Simulation summary

Compound; Symmetry; Functional; C33 [GPa]; C44 [GPa]; ν_H; Polycrystalline longitudinal sound velocity [km s⁻¹]; Polycrystalline shear wave velocity [km s⁻¹]; θ_D from the mean sound velocity [K]; lab value
Mo4HfSiN2; P-6m2; r2SCAN meta-GGA; 359.1; 21.76; 0.441; 5.035; 1.636; 231.8; -
Ti₂TaVN₂; P4mm, tetragonal; GGA-PBEsol; 416.9; 104.6; 0.297; 6.795; 3.654; 535.4; -
BaMoO4; I41/amd; r2SCAN meta-GGA; 139.4; 14.92; 0.395; 4.147; 1.725; 217.3; BaMoO4 (I41/a): Debye temperature = 295 K (calorimetric, relaxation calorimetry at very low temperatures)
Mg2RhAl; P63/mmc; r2SCAN meta-GGA; 98.23; 43.03; 0.308; 5.738; 3.021; 387.3; -